Calculated properties

| Compound | Symmetry | System | Method | Result | measured |
|---|---|---|---|---|---|
| HgMgP$_4$Si$_2$ | I$\bar{4}$, #82 | Cu in an interstitial position | the study of a defect (r2SCAN, against HSE06's band edges) | ΔE$_f$ of the defect at midgap under optimal growth conditions for its formation 1.63 eV; energy to form the interstitial from its elemental reservoir at a mid-gap Fermi level 0.93 eV | - |
| CsCl-type TlI | Pm-3m | - | r2SCAN+rVV10 | shear modulus μ 11 GPa; E-modulus 28 GPa | - |
| Mo$_4$Ta$_3$Ti$_2$ | P$\bar{3}$m1, #164 | - | r2SCAN meta-GGA | formation energy per atom -0.12 eV per atom | - |
| Dy$_3$In$_5$O$_{12}$ | Ia$\bar{3}$d, #230 | - | r2SCAN meta-GGA | depth of the hole polaron level 1.45 eV; hole self-trapping energy 0.441 eV | - |
| In$_2$OSr$_6$ | Fm$\bar{3}$m, #225 | (211) slab | r2SCAN meta-GGA | surface energy 0.54 J/m^2 | - |
| Al$_3$Hf$_5$N | P6$_3$/mcm, #193 | - | DFT (PBEsol) | volume 17.3 Å^3/atom | - |
| orthorhombic MgSiN2 | Pna21 | - | HSE06 hybrid DFT | theoretical band gap 5.60 eV | band gap = 5.6 eV (wurtzite-type superstructure, orthorhombic, powder, X-ray absorption and emission spectroscopy) |
| half-Heusler TiCoSb | F-43m | - | r2SCAN meta-GGA | shear modulus μ 85 GPa; E-modulus 215 GPa | Young's modulus = 196 GPa (half-Heusler, polycrystal, PEM) |
| Mn$_3$NiP$_2$ | Pmc2$_1$, #26 | (102) slab | RPBE | RPBE E$_{ads}$(N$_2$, molecular) -0.20 eV | - |
| Cu$_2$GeTe$_3$ | Cc, #9 | - | r2SCAN meta-GGA | compression modulus 55 GPa | - |
| C$_{16}$HfNb$_8$Ti$_7$ | P$\bar{1}$, #2 | - | r2SCAN meta-GGA | formation energy per atom -0.84 eV per atom | - |
| NiRhSm$_2$ | P2$_1$/m, #11 | (001) slab | RPA, on RPBE's structures | E$_{ads}$^RPA(CO) -1.92 eV | - |